Computed values

Crystal  Space group  Method  Volume per atom [Å³ per atom]  measured
Th5Sn4  P63/mcm  r2SCAN  29.9  volume = 28.83 Å³/atom (diffraction)
AsLaSrTe  P4/mmm  r2SCAN+rVV10  32.8  -
KN₂V  P4/nmm  r2SCAN+rVV10  14.3  -
Fe₄La₂O₁₁Sr₂  P4/mmm  r2SCAN  12.6  -
V3B4C  R-3m  PBE  8.1  -
C₂Cr₂Mo  Pnma  PBE  9.5  -
AuBr₄K  P2₁/c  r2SCAN+rVV10  31.1  -
BaO₄S  P1̄  r2SCAN  14.3  BaO4S (Pnma): volume = 14.45 Å³/atom (diffraction)
BiFe₂O₅Rb  Pbcn  r2SCAN+rVV10  15.2  -
INO  Pnma  r2SCAN+D4  26.8  -
ordered Na₁.₇₅Li₀.₂₅O  P4̄3m  r2SCAN  13.2  -
SiH5SBr  Cm  r2SCAN+rVV10  15.6  -
B₄Ta₂Ti  Immm  r2SCAN  10.1  -
2H-PbI2  P-3m1  r2SCAN+rVV10  42.4  volume = 41.79 Å³/atom (diffraction)
BrClPb  P6̄2m  r2SCAN+rVV10  26.7  -
Na3BO3  Cmcm  PBE  12.3  Na3BO3 (P21/c): volume = 12.18 Å³/atom (diffraction)